DFT results

When MgAg₂GeTe₄ in I4̄2m is calculated with evGW0 from r²SCAN, the minimum direct band gap (evGW0) is 0.97 eV.
We ran evGW0 from r²SCAN on Ag₂₄TeS₇F₈ in R3 and found that its minimum direct band gap (evGW0) is 1.04 eV.
Experiment gives Cd5Te4Se (alloy, F-43m) a band gap of 1.43 eV (photoluminescence). We ran evGW0 from r²SCAN on Cd5Te4Se in P3m1 and found that its minimum direct band gap (evGW0) is 1.41 eV.
We ran evGW0 from r²SCAN on Ag2ZnSiSeS3 in Cm and found that its minimum direct band gap (evGW0) is 2.48 eV.
When Ag2ZnSnTe4 in I-4 is calculated with evGW0 from r²SCAN, the minimum direct band gap (evGW0) is 0.96 eV.
We ran evGW0 from r²SCAN on Sn₂Mg₂As₃P in C2 and found that its minimum direct band gap (evGW0) is 1.75 eV.
When Cd3(BO3)2 in P-1 is calculated with evGW0 from r²SCAN, the minimum direct band gap (evGW0) is 4.55 eV.
We ran evGW0 from r²SCAN on Al2CO in R-3m and found that its minimum direct band gap (evGW0) is 2.43 eV.